orthorhombic PtGe by PET-OMAD-S (machine-learned potential) -> mean atomic volume 16.1 Å^3/atom [measured: volume 16.14 Å³/atom (diffraction)]
CsRbK4Te2H2 in I4/mmm, -3% [110] uniaxial strain by LDA -> mean atomic volume 29.8 Å^3/atom
Ga in Cmcm by PBEsol (remark: doubtful) -> b-axis length 7.949 Å [measured: a = 2.9, b = 8.13, c = 3.17 Å (257 K, diffraction, on the paper's own axes)]
TiWSi2C4 in P3m1 by PBEsol -> bulk modulus B0 210 GPa
hcp Ni in P63/mmc, +1.5% shear strain between [1-100] and [11-20] by HSE06 (remark: doubtful: the cell isn't fully relaxed; without LO-TO splitting) -> highest-frequency Γ mode without LO–TO splitting 308 cm⁻¹
Zr2VGaN in Cmc21 by PBEsol -> electronic density of states near the Fermi level (within about 0.4 eV) 0.593 states/eV per atom, isotropic shear modulus μ (Hill approximation) 93.63 GPa, Young's modulus (Voigt–Reuss–Hill average) 235.1 GPa, frequency of the highest optical mode at Γ in the computed cell 587.3 cm⁻¹, ΔH_mix relative to Zr3GaN (Cmcm) and V3GaN (Cmcm) 81.86 meV/atom, Poisson's ratio (Voigt–Reuss–Hill average) 0.256
AuGaSe2 in P42/m, biaxially strained by -1% in the (110) plane by PET-OMat-S (machine-learned potential) (remark: without LO-TO splitting) -> highest-frequency Γ mode without LO–TO splitting 271 cm⁻¹
Ti2TaMoNb2C6 in C2, biaxially strained by -1% in the (001) plane by PET-MAD-S 1.6 (machine-learned potential) -> E_strain 2.907 meV/atom, average in-plane stress (σxx + σyy)/2 (tensile > 0) -4.483 GPa
TiAl3-type Pd3In in I4/mmm, at 7.5 GPa by optB88-vdW -> theoretical energy gap 0.00 eV
In2B3N5 in I-4m2, under an applied pressure of 2 GPa by PET-OMat-S (machine-learned potential) -> mean atomic volume 9.1 Å^3/atom
BeHgZnS3 in Imm2, +0.75% biaxial strain in the (100) plane by r2SCAN (remark: without LO-TO splitting) -> highest-frequency Γ mode without LO–TO splitting 537 cm⁻¹
W2GaP in P4mm by PBEsol -> bulk modulus B0 193 GPa
Rb2NaCaF6 in Fm-3m, under an applied pressure of 6 GPa by r2SCAN+D3(BJ) -> electronic density of states near the Fermi level (within about 0.2 eV) 1.843 states/eV per atom
PtSnS in Pca21 by PBEsol -> isotropic shear modulus μ (Hill approximation) 66.94 GPa, Young's modulus (Voigt–Reuss–Hill average) 172.1 GPa, Poisson's ratio (Voigt–Reuss–Hill average) 0.285, longitudinal sound velocity vl (polycrystalline) 4.706 km/s, transverse elastic wave velocity in the polycrystal 2.579 km/s
CuNb2O6 in P-1 by r2SCAN (remark: not the ground state) -> unit-cell edge length a 3.848 Å, b-axis length 5.149 Å, c lattice constant 6.470 Å, calculated density 5.134 g/cc, mean NN distance 1.868 Å, avg. distance from O to its 2 NNs 1.926 Å [measured: CuNb2O6 (phase not stated): density 5.6 g/cm³]
ZnTiTeO6 in P312 by SevenNet-0 (machine-learned potential) -> isotropic shear modulus μ (Hill approximation) 38.63 GPa, Young's modulus (Voigt–Reuss–Hill average) 104.1 GPa, elastic modulus C11 228.9 GPa, elastic modulus C12 117.7 GPa, elastic modulus C13 62.10 GPa, elastic modulus C33 138.2 GPa
HfPdAgAl in F-43m, at 20 GPa by PBEsol (remark: without LO-TO splitting) -> highest-frequency Γ mode without LO–TO splitting 284 cm⁻¹
CuIn2AsSe2 in I-4m2, -3% biaxial strain in the (001) plane by r2SCAN (remark: without LO-TO splitting) -> highest-frequency Γ mode without LO–TO splitting 233 cm⁻¹
Mg2Cd3S3Se2 in R3m, +1.5% biaxial strain in the (0001) plane by HSE06 -> theoretical energy gap 1.95 eV
TaNbMoRh in P4mm by PBEsol -> enthalpy of formation -0.29 eV/atom
Ga3AlP2Sb2 in P3m1 by HSE06 -> electronic density of states near the Fermi level (within about 0.2 eV) 0.016 states/eV per atom
Ni5Al3 in Cmmm, biaxially strained by +3% in the (010) plane by optB88-vdW -> mean atomic volume 11.9 Å^3/atom
Cr3Si-type V3Pt by HSE06 -> theoretical energy gap 0.00 eV [measured: band gap 0 eV (a metal, no gap)]
BaAgBi in P63/mmc by PBEsol (remark: without LO-TO splitting) -> highest-frequency Γ mode without LO–TO splitting 130 cm⁻¹